Sr2Au3Bi (Fmmm, No. 69) was studied in r²SCAN+rVV10, where its average volume per atom equals 27.2 Å³ per atom.

Measurements on Ta3O8 (Pmma) find a volume of 13.02 Å³/atom (diffraction). Ta3O8 (Pmma, No. 51) was studied in r²SCANh, where its average volume per atom equals 13.3 Å³ per atom.

In experiments on NaInS2 (R-3m), the volume is 20.76 Å³/atom (diffraction). NaInS2 (R-3m, No. 166) was studied in r2SCAN meta-GGA, where its average volume per atom equals 21.0 Å³ per atom.

Within HSE06 hybrid DFT, In5P3S3 (Pmm2, No. 25) is found to have an average volume per atom of 26.9 Å³ per atom.